- Cu2 O5 Ti2 in No. 12: DFT-r2SCAN electronic permittivity by r2SCAN 6.95
- CsGaCl4 in I41/a: DFT-r2SCAN electronic permittivity by r2SCAN 2.49
- BeGa2S4 in I-42m: DFT-r2SCAN electronic permittivity by r2SCAN 5.50
- Al2 S4 Zn1 in No. 121: DFT-r2SCAN electronic permittivity by r2SCAN 4.75
- ScPO4 in I41/a: DFT-r2SCAN electronic permittivity by r2SCAN 3.92
- Li1 N1 Zn1 in No. 216: DFT-r2SCAN electronic permittivity by r2SCAN 6.38
- F6 La1 Na1 Pb1 in No. 143: DFT-r2SCAN electronic permittivity by r2SCAN 2.75
- NaBeP in P4/nmm: DFT-r2SCAN electronic permittivity by r2SCAN 6.64
- Br3 In1 Tl2 in No. 38: DFT-r2SCAN electronic permittivity by r2SCAN 5.94
- BiF3 in R-3: DFT-r2SCAN electronic permittivity by r2SCAN 2.25
- Al2B2P2O11 in C2: DFT-r2SCAN electronic permittivity by r2SCAN 1.92
- F3 Na3 O3 W1 in No. 146: DFT-r2SCAN electronic permittivity by r2SCAN 2.39
- beta-Cu2HgI4 in No. 121: DFT-r2SCAN electronic permittivity by r2SCAN 6.48
- B3 Ge1 Na1 in No. 6: DFT-r2SCAN electronic permittivity by r2SCAN 7.30
- Al1 Cs2 F5 in No. 123: DFT-r2SCAN electronic permittivity by r2SCAN 1.99
- CsCuSe in Cmcm: DFT-r2SCAN electronic permittivity by r2SCAN 4.03
- Br6 K2 Ni1 in No. 128: DFT-r2SCAN electronic permittivity by r2SCAN 7.32
- Bi1 K1 Mg1 in No. 129: DFT-r2SCAN electronic permittivity by r2SCAN 7.92
- RbClO4 in Pnna: DFT-r2SCAN electronic permittivity by r2SCAN 2.08
- berlinite (AlPO4) in P3121: DFT-r2SCAN electronic permittivity by r2SCAN 2.32; vs experimental value: electronic permittivity 2.35 (along c, optical value quoted from Weber's handbook)
- Be1 C1 N2 in No. 8: DFT-r2SCAN electronic permittivity by r2SCAN 3.53
- I2 Na2 S1 Tl2 in No. 139: DFT-r2SCAN electronic permittivity by r2SCAN 4.46
- C2 K2 Pt1 in No. 164: DFT-r2SCAN electronic permittivity by r2SCAN 6.89
- Au2 Pb1 S2 in No. 92: DFT-r2SCAN electronic permittivity by r2SCAN 9.88